Simulation summary

DFT (r2SCAN) predicts that Al<sub>2</sub>SrC<sub>2</sub> (P-3m1, no. 164) ((0001) in-plane biaxial strain of +2.4%, no out-of-plane cell relaxation) has a mean distance to the nearest neighbour of 2.276 Å, a shortest distance from Al to its first shell of neighbours of 2.125 Å and a longest distance from Al to its first shell of neighbours of 2.134 Å.
DFT (PBEsol) predicts that V<sub>2</sub>BaP<sub>2</sub> (I4/mmm, no. 139) has a formation energy of -0.90 eV per atom.
HSE12s+SOC gives InLuLiCa (F-43m, no. 216) (remark: without LO-TO splitting) a highest zone-center phonon of 267 cm⁻¹.
DFT (r2SCAN) predicts that In<sub>2</sub>CdGeAs<sub>4</sub> (I-42m, no. 121) has a formation energy of -0.27 eV per atom.
BLYP predicts that Sr4Sb2O (I4mm) (+2.4% biaxial strain in the (001) plane) has a computed band gap of 1.08 eV.
DFT (LDA) predicts that MoNiGe2 (P4mm) (on the lattice of MoNiCu2) (remark: doubtful: the average over energy may be far from the value at the Fermi level itself, and can even change the other way) has a density of states within about 0.2 eV of the Fermi level of 0.521 states/eV per atom.
GW (G0W0@PBE) gives SnPbO<sub>3</sub> (R-3c, no. 167) a computed band gap of 2.99 eV. Experiment gives SnPbO3 (Fd-3m) a band gap of 2.8 eV (powder, UV-vis diffuse reflectance).
DFT (PBEsol) predicts that Hf4AlC2As (P-6m2) has a density of states within about 0.2 eV of the Fermi level of 0.436 states/eV per atom, a shear modulus (Hill average) of 100.2 GPa, a Young's modulus (Hill average) of 247.4 GPa, an elastic constant C11 of 269.1 GPa, an elastic constant C12 of 86.86 GPa and an elastic constant C13 of 103.9 GPa.
hybrid DFT (HSE06) predicts that Pt<sub>4</sub>CoFeTa<sub>2</sub> (Cmmm, no. 65) (lattice fixed to that of Ta<sub>2</sub>FeCoNi<sub>4</sub>) (remark: doubtful: it relaxed to a cell whose proportions differ from the given one's by over 8%) has a density of states within about 0.2 eV of the Fermi level of 0.209 states/eV per atom, a spin polarisation near the Fermi level of -10.38 % and a largest spin moment on one atom of 2.595 μB.
r2SCAN+D3(BJ) predicts that Ca<sub>2</sub>PF (Pmmn, no. 59) (under biaxial strain of +2% in the (001) plane) has an energy relative to the unstrained cell of 5.677 meV/atom and a mean in-plane stress, positive in tension of 2.100 GPa.
MACE-MPA-0+D3(BJ) (machine-learned potential) gives PbAsO<sub>2</sub>I (Cmcm, no. 63) a volume of 20.6 Å³ per atom.
HISS predicts that InCu<sub>3</sub>Mg<sub>3</sub> (R-3m, no. 166) (remark: doubtful) has a density of states within about 0.2 eV of the Fermi level of 0.301 states/eV per atom.
DFT (PBEsol) gives Cs<sub>2</sub>Sr<sub>2</sub>PBi (P4mm, no. 99) (under biaxial strain of +3% in the (100) plane) an energy relative to the unstrained cell of 8.438 meV/atom and a mean in-plane stress, positive in tension of 1.004 GPa.
PET-MAD-S 1.6 (machine-learned potential) gives ordered Zn<sub>0.25</sub>Cd<sub>0.75</sub>AsP (P1, no. 1) a volume of 23.0 Å³ per atom.
DFT (PBEsol) gives In<sub>2</sub>ZnCu<sub>2</sub>Se<sub>4</sub>S (Cm, no. 8) a transverse speed of sound in a polycrystal of 2.096 km/s and an elastic Debye temperature of 246.1 K.
DFT (PBEsol) predicts that CuPt<sub>2</sub>W (Pmmm, no. 47) has a formation energy of -0.21 eV per atom.
DFT (r2SCAN) predicts that ScYIr4 (F-43m) has a density of 14.49 g/cm³, a mean distance to the nearest neighbour of 2.782 Å, a lattice constant a of 7.452 Å and a mean distance from the Sc site to its 16 nearest neighbours of 3.123 Å.
PET-OMAD-S (machine-learned potential) gives alpha-cristobalite GeO<sub>2</sub> (P4<sub>1</sub>2<sub>1</sub>2, no. 92) (ε_[100] = +1.5%, uniaxial) a volume of 15.0 Å³ per atom. Measurements on unstrained GeO2 (P42/mnm) find a volume of 9.22 Å³/atom (diffraction).
DFT (PBEsol) predicts that CsZnTlF4 (I4mm) has a volume of 18.0 Å³ per atom.
SevenNet-l3i5 (machine-learned potential) predicts that ordered Si<sub>0.5</sub>Ge<sub>0.125</sub>Sn<sub>0.375</sub> (Cm, no. 8) (ε_[100] = -2%, uniaxial) has a volume of 25.7 Å³ per atom.
r2SCAN+D4 predicts that BSe (R-3m, no. 166) has a volume of 16.3 Å³ per atom.
DFT (PBEsol) predicts that SnInCu (P4<sub>2</sub>/mmc, no. 131) has a volume of 21.0 Å³ per atom.
r2SCAN+rVV10 gives Zn<sub>4</sub>Hg<sub>2</sub>S<sub>5</sub>Se (R3m, no. 160) a volume of 21.8 Å³ per atom.
WC predicts that MoCrSn<sub>2</sub>S<sub>8</sub> (P3m1, no. 156) (remark: not the ground state) has a magnetic moment of 0.17 μB per atom.
DFT (PBEsol) gives MoSc<sub>2</sub>Si<sub>5</sub> (I4mm, no. 107) a lowest optical phonon at the zone centre (negative if imaginary) of -85.23 cm⁻¹.
DFT (PBEsol) gives Rb<sub>3</sub>Cs<sub>3</sub>H<sub>3</sub>Br<sub>2</sub>Cl (Cm, no. 8) a mean electronic relative permittivity of 2.789 and a long-wavelength refractive index (mean over directions) of 1.670.
DFT (r2SCAN) gives 2H-SiC (P6<sub>3</sub>mc, no. 186) (wurtzite-type initial configuration) a shear modulus (Hill average) of 202.4 GPa, a Young's modulus (Hill average) of 468.5 GPa, an elastic constant C11 of 535.5 GPa, an elastic constant C12 of 105.9 GPa and an elastic constant C13 of 47.42 GPa. In experiments on SiC (phase not stated), the shear modulus is 179 GPa (298 K). In experiments on SiC (α, P63mc), the Young's modulus is 420 GPa (ceramic, pressureless sintered, about 96-99% dense, with sintering additives).
PBEsol+DMFT predicts that MoWZrN<sub>2</sub> (Cc, no. 9) has a largest lasting moment of a d shell in the paramagnet of 0.067 μB, a largest instantaneous moment of a d shell of 1.716 μB and a mass enhancement of the quasiparticles of 1.052.
DFT (r2SCAN) predicts that ZrCu<sub>2</sub>Na<sub>2</sub>Se<sub>4</sub> (C2/m, no. 12) (remark: without LO-TO splitting) has a highest zone-center phonon of 227 cm⁻¹.
DFT (r2SCAN) gives ZnBeGe<sub>2</sub>As<sub>4</sub> (I-4, no. 82) a lattice constant a of 5.530 Å, a lattice constant c of 11.05 Å, a density of 5.103 g/cm³ and a mean distance to the nearest neighbour of 2.336 Å.
DFT (r2SCAN) predicts that GeC (P-6m2) (-2% biaxial strain in the (0001) plane) has a strain normal to the (0001) plane of 0.343 %.
DFT (r2SCAN) predicts that ordered BaMg<sub>0.5</sub>Cd<sub>0.5</sub>ZnSe<sub>3</sub> (C2/m, no. 12) (under biaxial strain of +0.8% in the (010) plane) has a lowest optical phonon at the zone centre (negative if imaginary) of 39.07 cm⁻¹, a mean electronic relative permittivity of 5.968 and a long-wavelength refractive index (mean over directions) of 2.443.